Simulation summary

formula	symmetry	case	measured	theory	volume [Å³ per atom]
β-strontium cyanamide	-	-	volume = 17.12 Å³/atom (293 K, diffraction)	rev-vdW-DF2	17.4
TaRhW2	P4/mmm	-	-	RPBE	16.5
TiCd	P4/nmm	-	volume = 18.88 Å³/atom (diffraction)	DFT (PBE)	19.0
B6P	R-3m	+2.4% biaxial strain in the (0001) plane	-	WC	9.0
lithium antimonide	Fm-3m	-	volume = 17.64 Å³/atom (diffraction)	SevenNet-l3i5 (machine-learned potential)	17.6
L12 Ni3Ge	Pm-3m	-	-	DFT (PBE)	11.5
B2 potassium bromide	-	-	KBr (Fm-3m): volume = 35.69 Å³/atom (diffraction)	DFT (PBEsol)	30.5
TaWN	P3m1	-	-	DFT (PBEsol)	12.6
shandite Ni3Sn2S2	-	+0.75% biaxial strain in the (0001) plane	unstrained Ni3Sn2S2 (R-3m): volume = 16.19 Å³/atom (diffraction)	r2SCAN meta-GGA	16.5
AlB2-type zirconium diboride	-	-	volume = 10.18 Å³/atom (diffraction)	WC	10.1
L12 ScGa3	Pm-3m	-2.25% biaxial strain in the (111) plane	unstrained ScGa3 (Pm-3m): volume = 17.17 Å³/atom (diffraction)	DFT (PBE)	17.1
NbGeSb	P4/nmm	-	-	rev-vdW-DF2	19.8
wurtzite AlN	P63mc	at 6 GPa	AlN (P63mc) at ambient pressure: volume = 10.43 Å³/atom (diffraction)	MACE-MPA-0+D3(BJ) (machine-learned potential)	10.1
La3ScN	Pm-3m	-	-	r2SCAN meta-GGA	27.8
TaNbN	P4/nmm	-	-	DFT-LDA	12.7
ScAg2Al	Fm-3m	-	volume = 17.68 Å³/atom (diffraction)	DFT (PBEsol)	17.3